Calculated properties

Within optB88-vdW, MgMoN₂ (P6₃/mmc) (+1% (0001) biaxial strain) is found to have an atomic volume of 10.1 Å³/atom. Experimentally, unstrained MgMoN2 (P63/mmc) has a volume of 9.68 Å³/atom (298 K, diffraction). Ta₂NbNi (P4/mmm) was studied in PBEsol, where its average DOS within approximately ±0.2 eV of the Fermi level equals 1.010 states/eV per atom, its mean magnitude of the group velocity on the Fermi surface equals 3.598 10⁵ m/s, its Voigt–Reuss–Hill shear modulus equals 54.12 GPa, its E_Hill equals 149.3 GPa, its elastic modulus C11 equals 269.7 GPa and its elastic modulus C12 equals 212.1 GPa. AuNO₂F₆ (P2/m) (at 0.5 gigapascals) was studied in r2SCAN+D4, where its computed minimum direct band gap equals 2.426 eV. Within PET-OMAD-S (machine-learned potential), Sr2ZnPbS4 (P2/m) is found to have an atomic volume of 23.9 Å³/atom. Within HSE06+BSE, tetragonal SrTiO3 (I4/mcm) is found to have an E_B of the lowest-lying direct exciton of 0.394 eV and a 589 nm refractive index with excitonic contributions included of 2.487. In experiments on SrTiO3 (cubic, Pm-3m), the refractive index is 2.41 (mean index). Within PET-OMAD-S (machine-learned potential), TlAsTe₂ (R3m) is found to have a ΔH_f of -0.10 eV atom⁻¹. Within r2SCAN, BeZn₃Te₄ (R3m) ([11̄00]–[0001] shear strain: +4.5%) is found to have an ε(0) of 10.0. Within MS-PBEl, MgYPt₂Si₂ (P3̄m1) is found to have an average DOS within approximately ±0.2 eV of the Fermi level of 0.368 states/eV per atom. Te (Pm-3m) was studied in HSE06, where its average DOS within approximately ±0.2 eV of the Fermi level equals 0.501 states/eV per atom and its mean magnitude of the group velocity on the Fermi surface equals 17.47 10⁵ m/s. Within r2SCAN, Lu₂TeH₄ (R3̄m) is found to have a directionally averaged hole effective mass (harmonic mean) of 0.132 mₑ, a Voigt–Reuss–Hill shear modulus of 61.82 GPa, an E_Hill of 148.8 GPa, an elastic modulus C11 of 178.1 GPa and an elastic modulus C12 of 41.36 GPa. Li₂LuYSe₄ (P2/m) was studied in PET-MAD-S 1.6 (machine-learned potential), where its ΔH_f equals -1.95 eV atom⁻¹. Within DD-RSH-CAM, alpha-boron (R3̄m) (at 10 gigapascals) is found to have a computed E_g of 1.88 eV. Experiment gives B (phase not stated) at ambient pressure a band gap of 1.55 eV (298 K). Within HSE06, YRu₂GeAs (I4mm) is found to have a lowest optical-branch frequency at the BZ center (negative for an imaginary mode) of 126.4 cm-1. AuPt₂Sn (P4/mmm) was studied in PBEsol+SOC, where its computed E_g equals 0.00 eV. Within r2SCAN, cubic BAs (F-43m) is found to have an atomic volume of 13.7 Å³/atom. As measured, BAs (F-43m) has a volume of 13.63 Å³/atom (diffraction). Within PET-OMat-S (machine-learned potential), Zn₂SnSe₃S (Cm) is found to have a bulk modulus B of 31 GPa. ordered CdS₀.₂Te₀.₈ (Imm2) was studied in HSE06 (remark: doubtful: it includes the strain energy of another functional's geometry), where its ΔH_f equals -0.60 eV atom⁻¹. Within HSE06, Ca₂SnO₄ (calcium orthostannate) (Pbam) (+3% (001) biaxial strain) is found to have an atomic volume of 13.6 Å³/atom. When unstrained Ca2SnO4 (Pbam) is measured, the volume is 13.02 Å³/atom (diffraction). AgBiW₂O₈ (silver bismuth tungstate) (I4̄) was studied in MACE-MPA-0 (machine-learned potential) (remark: without LO-TO splitting), where its highest-frequency Γ mode without LO–TO splitting equals 842 cm-1. Within PBEsol, ordered ZnSe₀.₅Te₀.₅ (R3̄m) (at the lattice parameters of Sn₂SeTe) (remark: doubtful: a control may not isolate what it is meant to, or may not be quite as described; without LO-TO splitting) is found to have a highest-frequency Γ mode without LO–TO splitting of 108 cm-1. Within r2SCAN+SOC, Sr₂AgAu₄Sb₃ (P4̄m2) is found to have an atomic volume of 24.7 Å³/atom. CsSrCO₃F (P6̄m2) was studied in r2SCAN (remark: doubtful), where its directionally averaged hole effective mass (harmonic mean) equals 2.117 mₑ. PbCdSnS3 (P3m1) was studied in HISS (remark: doubtful), where its conduction-band effective mass equals 0.27 mₑ. Within PBEsol, Ru2PtNi (Cmmm) is found to have a bulk modulus B of 300 GPa. Within r2SCAN, Cd₃Al₃Bi₃SeS₂ (Cm) is found to have a density ρ of 5.624 g/cc, an avg. NN distance r_NN of 2.506 Å, a lattice parameter a of 7.591 Å, a b of 13.15 Å, a cell parameter along the c axis of 7.470 Å and a conventional unit cell angle β of 109.8 °. ordered Cs₀.₅Rb₀.₅KZnO₂ (Amm2) was studied in PBEsol, where its average electronic part of the relative permittivity equals 3.034 and its directionally averaged long-wavelength refractive index equals 1.742. Ca₂CdAsSb (Cmc2₁) was studied in r2SCAN (remark: doubtful), where its ε(0) equals 16.8. ordered Cu₂Sn₀.₅Si₀.₅S₃ (Cm) (-3.6% (001) biaxial strain) was studied in r2SCAN+D3(BJ), where its elastic strain energy equals 23.52 meV atom⁻¹ and its mean biaxial stress (tension positive) equals -5.788 GPa. Mg2Cd3Te5 (R3m) (-1% biaxial strain in the (10-10) plane) was studied in PBEsol, where its lowest optical-branch frequency at the BZ center (negative for an imaginary mode) equals 19.48 cm-1. Within r2SCAN, Ba₂Ag₂S₂Se (C2/m) is found to have a lowest optical-branch frequency at the BZ center (negative for an imaginary mode) of 53.09 cm-1. VNi (P21/m) (-1.6% uniaxial strain along [010]) was studied in r2SCAN+rVV10, where its atomic volume equals 11.5 Å³/atom. Within TPSS, Mg₄Bi₂O (I4/mmm) is found to have a ΔH_f of -0.90 eV atom⁻¹.